Simulation summary

cesium tetrafluoromanganate(II) [I4/mmm] was studied in r2SCAN meta-GGA, where its G_Hill equals 15.69 GPa, its Young's modulus (Voigt–Reuss–Hill average) equals 41.36 GPa, its maximum spin magnetic moment on a single atom equals 4.380 μB, its Poisson's ratio (Hill) equals 0.318, its isotropic aggregate VP equals 3.502 km/s and its transverse sound velocity vt of the polycrystalline aggregate equals 1.810 km/s.
Ta2WVS8 [Imm2] (at 0.5 GPa) was studied in r2SCAN+rVV10, where its density of states within about 0.4 eV of the Fermi energy equals 0.514 states/eV per atom.
Within GGA-PBEsol, ordered In0.8Al0.2P0.8Sb0.2 [Imm2] (on the lattice of In4AlAs4Sb) is found to have a nearest-neighbor distance averaged over all atoms of 2.608 Å and a mean distance between the phosphorus site and the 4 closest atoms of 2.596 Å.
In experiments on unstrained CoSn2 (I4/mcm), the volume is 18.42 Å³/atom (diffraction). Within r2SCAN meta-GGA, cobalt distannide [I4/mcm] (-2.25% uniaxial strain along [001]) is found to have a volume per atom of 17.8 Å³ per atom.
CuFe2Si [Fm-3m] was studied in r2SCAN meta-GGA (remark: doubtful), where its enthalpy of formation equals 0.04 eV atom⁻¹.
Within HSE06+D3(BJ), SnZrS2Te2 [P-3m1] is found to have a calculated band-gap energy of 0.00 eV.
Within SevenNet-l3i5 (machine-learned potential), Al4CuPtLa2 [Amm2] (remark: without LO-TO splitting) is found to have a highest-frequency Γ mode without LO–TO splitting of 307 cm⁻¹.
HfCd4SiO8 [P2/m] was studied in GGA-PBEsol, where its calculated minimum vertical band gap equals 1.228 eV.
Mg2AgO6I [R3] (R3 order with 62% unlike pairs) was studied in HSE06 hybrid DFT (remark: doubtful: it includes the strain energy of another functional's geometry), where its relative energy vs. the R3 ordering with 100% heteroatomic pairs equals 160.8 meV/atom.
Within MN15-L, TiTa2Si3C6 [P3m1] is found to have a density of states within about 0.4 eV of the Fermi energy of 0.293 states/eV per atom.
TiNb4 [I4/m] (at 1.5 GPa) was studied in OFR2, where its density of states within about 0.2 eV of the Fermi energy equals 1.569 states/eV per atom.
SnMgO2 [Pmn2_1] (on the lattice of CdSnO2) was studied in revTPSS, where its reciprocal of the direction-averaged inverse hole effective mass equals 1.076 mₑ.